Simulation summary

rev-vdW-DF2 gives tetragonal OF₂ (P4₂/mnm, tetragonal) a computed smallest direct gap of 0.698 eV.
HSE06@PBE gives orthorhombic Sb₂O₃ (Cmcm, orthorhombic) a computed smallest direct gap of 2.415 eV. Experimentally, Sb2O3 (orthorhombic, Pccn) has an optical gap of 3.3 eV.
hybrid DFT (HSE06) gives tetragonal Sn₂Si₅C (I4̄, tetragonal) (+3.6% biaxial strain in the (001) plane) a computed smallest direct gap of 0.559 eV.
M06-SX gives tetragonal Ca₂CuInO₃S (P4/nmm, tetragonal) a computed smallest direct gap of 2.319 eV and a median energy of the optical transitions of 8.079 eV.
r2SCANh predicts that rhombohedral Mg₂Cd₅Te₇ (R3m, rhombohedral) has a computed smallest direct gap of 2.006 eV.
hybrid DFT (HSE06) predicts that AgPS (Pnma) (+3% shear strain between [010] and [100]) has a computed smallest direct gap of 1.042 eV, an energy relative to the unstrained cell of 0.376 meV/atom and a shear stress of 0.184 GPa.
MGGAC predicts that monoclinic Ba₂LaNbO₆ (C2/m, monoclinic) has a computed smallest direct gap of 3.919 eV.
WC predicts that HgZnSSe (P63mc) (remark: doubtful: the gap is so narrow that the bands may be crossed or inverted) has a computed smallest direct gap of 0.111 eV.
mTASK predicts that orthorhombic ScIn₂Ga₂N₅ (Imm2, orthorhombic) has a computed smallest direct gap of 1.753 eV.
PBE0-1/3 gives Au2GaAsSe4 (I-4) (on the lattice of Ag2GaAsSe4) a computed smallest direct gap of 2.368 eV and a median energy of the optical transitions of 4.292 eV.
hybrid DFT (HSE06) gives trigonal KNiO₆I (P312, trigonal) (+2.4% uniaxial strain along [0001], other dimensions held) a computed smallest direct gap of 3.256 eV, a median energy of the optical transitions of 6.403 eV, an energy relative to the unstrained cell of 1.423 meV/atom and a uniaxial stress, positive in tension of 1.361 GPa.
MN15 predicts that MgLi2SnSe4 (I-4) has a computed smallest direct gap of 3.994 eV. As measured, MgLi2SnSe4 (orthorhombic diamond-like, Pmn21) has a band gap of 2.62 eV (powder, 300 K, UV-vis-NIR diffuse reflectance).